With PBEsol, we obtain for MnGa in I-4m2 (remark: not the ground state) a density of 7.444 g/cm^3, a nearest-neighbor distance averaged over all atoms of 2.456 Å, a cell length a of 3.530 Å, a unit-cell parameter c of 17.85 Å and a ⟨d⟩ from the Mn site to its 9 NNs of 2.593 Å.
With PBEsol, we obtain for Cu4AlGa3Te8 (copper aluminum gallium telluride) in P1 a density of 5.992 g/cm^3, a nearest-neighbor distance averaged over all atoms of 2.574 Å, a cell length a of 7.325 Å, a b-axis lattice constant of 7.770 Å, a unit-cell parameter c of 8.168 Å and a ⟨d⟩ from the Cu site to its 5 NNs of 2.795 Å.
Calculations on the Tb-Fe-Bi compound Tb6FeBi2 in P-62m with PBEsol (remark: doubtful) yield a density of 9.930 g/cm^3, a nearest-neighbor distance averaged over all atoms of 3.042 Å, a cell length a of 8.208 Å, a unit-cell parameter c of 4.091 Å and a Tb-site bond distance averaged over the first neighbor shell of 3.318 Å.
Calculations on cubic double perovskite barium yttrium niobate ((001)-plane biaxial strain: +2.4%) with r2SCAN yield a density of 5.849 g/cm^3, a nearest-neighbor distance averaged over all atoms of 2.228 Å, a shortest Y–neighbor distance in the first coordination shell of 2.205 Å, a maximum first-shell bond length around yttrium of 2.300 Å and a lattice strain perpendicular to the (001) planes of -1.143 %. In experiments on unstrained Ba2YNbO6 (Fm-3m), the density is 6.11 g/cm³.
With r2SCAN, we obtain for cotunnite-type cadmium difluoride a density of 6.899 g/cm^3, a nearest-neighbor distance averaged over all atoms of 2.282 Å, a cell length a of 5.850 Å, a b-axis lattice constant of 3.561 Å, a unit-cell parameter c of 6.951 Å and a ⟨d⟩ from the Cd site to its 7 NNs of 2.326 Å. Measurements on CdF2 (Fm-3m) find a density of 6.39 g/cm³.
With r2SCAN, we obtain for Y5Ti3N8 (yttrium titanium nitride) in R-3m (ordering with C2/m symmetry, 50% of pairs unlike) a density of 5.838 g/cm^3, a nearest-neighbor distance averaged over all atoms of 2.266 Å, a cell length a of 6.541 Å and a unit-cell parameter c of 16.13 Å.
Calculations on B5AlP5As in P3m1 with r2SCAN yield a density of 3.236 g/cm^3, a nearest-neighbor distance averaged over all atoms of 2.012 Å, a cell length a of 3.311 Å, a unit-cell parameter c of 16.80 Å and a ⟨d⟩ from the B site to its 4 NNs of 2.018 Å.
With r2SCAN, we obtain for Co7Ni in P-6m2 a density of 9.216 g/cm^3, a nearest-neighbor distance averaged over all atoms of 2.458 Å, a cell length a of 4.950 Å, a unit-cell parameter c of 4.002 Å and a ⟨d⟩ from the Ni site to its 12 NNs of 2.467 Å.
Calculations on PtRu in R-3m with r2SCAN yield a density of 17.05 g/cm^3, a nearest-neighbor distance averaged over all atoms of 2.729 Å, a cell length a of 2.736 Å, a unit-cell parameter c of 13.35 Å and a ⟨d⟩ from the Ru site to its 12 NNs of 2.732 Å.
With r2SCAN, we obtain for the Y-Sc-Zr-Cu compound YScZr6Cu4 in Amm2 a density of 6.519 g/cm^3 and a nearest-neighbor distance averaged over all atoms of 2.848 Å.
With r2SCAN, we obtain for spinel magnesium cobaltite a density of 5.181 g/cm^3, a nearest-neighbor distance averaged over all atoms of 1.920 Å, a cell length a of 8.086 Å and a ⟨d⟩ from the Co site to its 6 NNs of 1.916 Å. As measured, it has a = 8.107 Å (powder, experimental value quoted from an earlier compilation).
Calculations on the Co-Ni-Pd compound Co4NiPd3 in R-3m with r2SCAN yield a density of 10.16 g/cm^3, a nearest-neighbor distance averaged over all atoms of 2.598 Å, a cell length a of 5.234 Å, a unit-cell parameter c of 12.68 Å and a ⟨d⟩ from the Pd site to its 12 NNs of 2.607 Å.
Calculations on copper(II) titanate in Pnma with r2SCAN yield a density of 5.313 g/cm^3, a nearest-neighbor distance averaged over all atoms of 1.924 Å, a cell length a of 5.257 Å, a b-axis lattice constant of 7.282 Å, a unit-cell parameter c of 5.206 Å and a ⟨d⟩ from the Cu site to its 8 NNs of 2.365 Å.
With r2SCAN+rVV10, we obtain for CuSb2Se6 in C2/m a density of 5.668 g/cm^3, a nearest-neighbor distance averaged over all atoms of 2.484 Å, a cell length a of 12.03 Å, a b-axis lattice constant of 3.890 Å, a unit-cell parameter c of 10.14 Å and a lattice parameter β (conventional cell) of 105.2 °.
With PBEsol, we obtain for the Ni-Bi compound Ni3Bi in I4/mmm a density of 11.95 g/cm^3, a nearest-neighbor distance averaged over all atoms of 2.657 Å, a cell length a of 3.790 Å, a unit-cell parameter c of 7.450 Å and a ⟨d⟩ from the Bi site to its 12 NNs of 2.665 Å.
Calculations on Re2SnS6 (rhenium tin sulfide) in P3m1 with r2SCAN+D3(BJ) yield a density of 6.476 g/cm^3, a nearest-neighbor distance averaged over all atoms of 2.451 Å, a cell length a of 3.375 Å, a unit-cell parameter c of 17.77 Å and a ⟨d⟩ from the Re site to its 6 NNs of 2.407 Å.
Calculations on scandium(III) hydride in R-3c (at a pressure of 10 GPa) with r2SCAN yield a density of 2.292 g/cm^3, a nearest-neighbor distance averaged over all atoms of 1.893 Å and a ⟨d⟩ from the Sc site to its 6 NNs of 1.893 Å.
Calculations on Bi2SbS2 in C2/m with r2SCAN yield a density of 6.889 g/cm^3, a nearest-neighbor distance averaged over all atoms of 2.638 Å, a cell length a of 11.63 Å, a b-axis lattice constant of 4.198 Å, a unit-cell parameter c of 13.00 Å and a lattice parameter β (conventional cell) of 113.5 °.
Calculations on TaW3Co8 in P-4m2 with r2SCAN yield a density of 13.37 g/cm^3, a nearest-neighbor distance averaged over all atoms of 2.487 Å, a cell length a of 4.726 Å, a unit-cell parameter c of 6.695 Å and a ⟨d⟩ from the Ta site to its 16 NNs of 2.814 Å.
Calculations on the Ba-Sn compound BaSn2 in P6/mmm with r2SCAN yield a density of 5.750 g/cm^3, a nearest-neighbor distance averaged over all atoms of 3.212 Å, a cell length a of 5.047 Å, a unit-cell parameter c of 4.907 Å and a ⟨d⟩ from the Sn site to its 3 NNs of 2.914 Å.
Calculations on MgZn2Te3 in Imm2 with HSE06 yield a density of 4.878 g/cm^3 and a nearest-neighbor distance averaged over all atoms of 2.681 Å.
With r2SCAN, we obtain for the Hf-V-Cr compound HfV5Cr2 in I4/mmm a density of 8.143 g/cm^3, a nearest-neighbor distance averaged over all atoms of 2.610 Å, a cell length a of 6.021 Å, a unit-cell parameter c of 6.045 Å and a ⟨d⟩ from the Hf site to its 8 NNs of 2.610 Å.
With r2SCAN, we obtain for the Fe-Ni-Co-Pt compound FeNi2Co2Pt4 in Cm a density of 15.03 g/cm^3, a nearest-neighbor distance averaged over all atoms of 2.587 Å, a cell length a of 8.238 Å, a b-axis lattice constant of 3.791 Å, a unit-cell parameter c of 7.915 Å and a lattice parameter β (conventional cell) of 106.7 °.
Calculations on Na2WBr6 (sodium tungsten bromide) in Fm-3m with r2SCAN yield a density of 4.404 g/cm^3, a nearest-neighbor distance averaged over all atoms of 2.759 Å, a cell length a of 10.23 Å and a ⟨d⟩ from the Na site to its 12 NNs of 3.616 Å.